Calculated properties

In the lab, unstrained Ta2O5 (Amm2) shows a band gap of 4.0 eV (powder, diffuse reflectance). We ran GGA-PBEsol on Ta2O5 (space group Cmmm, no. 65) (+1.2% shear strain between [100] and [010]) and found that its calculated bandgap is 2.11 eV. When Mg2SnSiN4 (space group I-42m) is calculated with PET-OMAD-S (machine-learned potential) (remark: without LO-TO splitting), the highest-frequency Γ mode without LO–TO splitting is 769 1/cm.